- trigonal Zr4Pb2C2N in P-3m1, trigonal: a learned potential, on a structure that the potential relaxed and DFT didn't volume of the MLFF-optimized structure without DFT optimization 16.86 Å³/atom, E_f (MLIP energy and geometry, not DFT-relaxed) -0.964 eV atom⁻¹, MLP-predicted formation energy with respect to competing phases for a structure relaxed by the MLP only, without DFT 84 meV per atom
- Zr2TaGa in Fm-3m: r²SCAN G-modulus 37 GPa, elastic modulus 102 GPa
- monoclinic LiNb6O12 (1 0 0) in C2/c, monoclinic: RPBE RPBE E_ads(N2, molecular) -1.56 eV
- tetragonal Co4NbTe4 in I4/m, tetragonal, no spin: r²SCAN formation energy from the elements 0.0 eV atom⁻¹
- triclinic Ca2CrN3 (1 1 0) in P-1, triclinic: r²SCAN (remark: on (110), nearest to Ca and N) DFT-r2SCAN reaction barrier for NH3 dissociation from the adsorbed molecular precursor 0.18 eV, TS energy for NH3 bond scission calculated with the r2SCAN meta-GGA -0.78 eV, energy of dissociatively adsorbed NH3 with adjacent fragments, using the r²SCAN functional -1.52 eV
- Zr3MnPd12 in P4/mmm: r²SCAN volume 16 Å³/atom
- orthorhombic CaScMg7Sn in Cmcm, orthorhombic: r²SCAN B0 42 GPa
- Ti2Nb2W2HgBi in Cmcm: r²SCAN crystallographic density Dx 11.37 g/cm³, energy above the lowest-energy combination of other phases 52 meV per atom, E_coh per atom 5.19 eV atom⁻¹, DOS at the Fermi level 0.60 per eV per atom
- GdAg8Hg15ZnB7Se32 in P1: r2SCAN+rVV10 G-modulus 12 GPa, elastic modulus 34 GPa
- trigonal KBaGaC6 in P-3m1, trigonal: r2SCAN+rVV10 crystallographic density Dx 3.38 g/cm³, energy above the lowest-energy combination of other phases -1 meV per atom, E_coh per atom 6.02 eV atom⁻¹, DOS at the Fermi level 0.26 per eV per atom
- trigonal ZnBe3Te4 in P3m1, trigonal, H_i defect: the study of a defect (r2SCAN, against HSE06's band edges) defect formation energy at mid-gap under the most favorable growth conditions 1.31 eV
- tetragonal Ca2ZnGe2O7 in P-42_1m, tetragonal: r²SCAN volume 14 Å³/atom; vs observed: volume 13.66 Å³/atom (diffraction)
- tetragonal In4As3S in I-42m, tetragonal: r2SCAN+rVV10 A({001})/A_total from the Wulff construction 0.0 %
- stannite-type Cu2ZnSiS4, H_i defect: the study of a defect (r2SCAN, against HSE06's band edges) defect formation energy at mid-gap under the most favorable growth conditions 2.09 eV
- cubic Cd4B6O13 in I-43m, cubic: HSE calculated Eg^dir 4.32 eV, calculated SOC-corrected band gap 4.19 eV
- monoclinic Sr5CaIr4O18 in Pc, monoclinic: HSE calculated bandgap energy 2.2 eV
- tetragonal TlIn30TcO32 in P4mm, tetragonal: r²SCAN volume 18 Å³/atom
- LuSc2WRu4 in P4/mmm, (111) surface: r²SCAN surface formation energy 2.4 J m⁻²
- tetragonal ZnAl2SnAs4 in I-42m, tetragonal: HSE net magnetization 0.0 Bohr magnetons per atom
- CaCu5 in P6/mmm: r²SCAN crystallographic density Dx 6.72 g/cm³, energy above the lowest-energy combination of other phases -30 meV per atom, E_coh per atom 3.71 eV atom⁻¹, DOS at the Fermi level 0.38 per eV per atom
- Al3Si2C2N3 in R3m, (11-23) surface: r²SCAN (remark: may be polar) surface formation energy 3.0 J m⁻²
- L10 PtZn in P4/mmm, (101) surface: r²SCAN energy of hydrogen adsorption with the regularized-restored SCAN (r²SCAN) functional -0.46 eV, energy of sulfur adsorption with the regularized-restored SCAN (r²SCAN) functional -1.02 eV, r²SCAN adsorption energy difference ΔE_H* − ΔE_S* 0.56 eV
- rhombohedral Y2O3 in R-3c, rhombohedral: HSE calculated bandgap energy 6.1 eV; vs observed: Y2O3 (Ia-3): band gap 5.6 eV (approximate value)
- auricupride (Cu3Au): r²SCAN crystallographic density Dx 12.36 g/cm³, energy above the lowest-energy combination of other phases -10 meV per atom, E_coh per atom 3.82 eV atom⁻¹, DOS at the Fermi level 0.26 per eV per atom
- monoclinic In2Se5 in Cc, monoclinic: HSE calculated bandgap energy 1.9 eV
- trigonal Nb2CSeS in P321, trigonal: r2SCAN+rVV10 sliding energy barrier 0.18 meV Å⁻², sliding barrier ΔE_slide (larger value if there are two inequivalent gaps) 0.24 meV Å⁻²
- monoclinic GeWO4 in P2_1/c, monoclinic: GGA-PBEsol volume 13 Å³/atom
- SrGa4O7 in P63/m: r²SCAN net magnetization 0.0 Bohr magnetons per atom
- trigonal Sc9Sb3N8 in P-3m1, trigonal: r²SCAN formation energy from the elements -1.8 eV atom⁻¹
- orthorhombic RbAg2I3 in Pnma, orthorhombic: r2SCAN+rVV10 net magnetization 0.0 Bohr magnetons per atom
- MgGeO3 ilmenite: r²SCAN net magnetization 0.0 Bohr magnetons per atom
- Sr3Bi2Al2O3 in P3: r2SCANh calculated bandgap energy 1.6 eV